DFT results

r2SCAN predicts that BiInO3 (Pnma) has a mean linear CTE at 300 K of 7.7 ×10⁻⁶ K⁻¹, an average linear thermal expansion coefficient between 300 and 1000 K of 8.7 ×10⁻⁶ K⁻¹, a coefficient of thermal expansion at 300 K in the full quasiharmonic approximation of 8.0 ×10⁻⁶ K⁻¹, an average Gruneisen parameter at 300 K of 1.32, a thermal pressure coefficient at 300 K of 3.3 MPa/K and a volumetric expansion from zero-point vibrations relative to the static lattice of 0.56 % of volume. r2SCAN predicts that SrLa₃MgAlO₈ (Amm2) has a pressure derivative of the highest mode frequency of 6.1 cm-1/GPa, a Grüneisen parameter of the highest-frequency mode of 1.28, a lowest mode Grüneisen constant from 50 cm-1 upwards of 0.86 and a bulk modulus of elasticity of 153 GPa. r2SCAN predicts that K4BaSi3O9 (Ama2) has a vibrational free energy at 50 K of 69 meV/atom, a vibrational free energy at 100 K of 67 meV/atom, a vibrational free energy at 200 K of 53 meV/atom, a vibrational free energy at 298 K of 32 meV/atom, a vibrational free energy at 600 K of -67 meV/atom and a vibrational free energy at 1000 K of -253 meV/atom. r2SCAN gives LaCrOS₂ (Pnma) a thermal pressure coefficient along the a axis at 300 K of 2.9 MPa/K, a thermal pressure slope ∂P_th/∂T along b at 300 K of 2.8 MPa/K and a thermal pressure coefficient along the c axis at 300 K of 2.7 MPa/K. r2SCAN predicts that CeHo₃S₆ (P2₁/m) has a nearest-neighbour bond length d(Ho–S) of 2.65 Å and a nearest-neighbour bond length d(Ce–S) of 2.91 Å. r2SCAN gives CaPd₂Si₂ (I4/mmm) a mean on-site interatomic force constant (IFC) for Ca of 74 N/m, a mean on-site interatomic force constant (IFC) for Pd of 114 N/m and a mean on-site interatomic force constant (IFC) for Si of 137 N/m. r²SCAN with spin–orbit coupling predicts that electron carriers in C₈H₄N₄O₂Pb (C222₁) (remark: The electrons are so heavy that they may hop rather than move in bands, which the calculation assumes) has a S at carrier concentration 1e+18 cm⁻³ and T = 900 K of -785 uV/K, a S at carrier concentration 1e+19 cm⁻³ and T = 900 K of -587 uV/K, a S at carrier concentration 1e+20 cm⁻³ and T = 900 K of -388 uV/K and a S at carrier concentration 1e+21 cm⁻³ and T = 900 K of -187 uV/K. r2SCAN predicts that V5SiB2 (I4/mcm) has a ħω_p,a of 3.0 eV and an ω_p (E ∥ c) of 3.3 eV. r2SCAN gives inverse spinel magnesium indate (P4₁22) a specific heat at constant volume at 298 K of 0.427 J/g·K. r²SCAN+U predicts that double perovskite Sr₂NiUO₆ has a heat of formation of -2.9 eV/atom. r2SCAN gives Y₆ZnGe₂S₁₄ (P3) a ν of the strongest IR band of 156 cm⁻¹, an infrared intensity I_IR of the strongest IR-active phonon of 1545 km/mol, a combined IR intensity of all vibrational modes of 11317 km/mol and a highest longitudinal-optic (LO) polar mode frequency of 434 cm⁻¹. In the lab, LiCoO2 (R-3m) shows a formation enthalpy of -679.6 kJ/mol, or -1.761 eV/atom (powder, 300 K). r²SCAN+U gives layered lithium cobaltate (R-3m) a heat of formation of -1.7 eV/atom.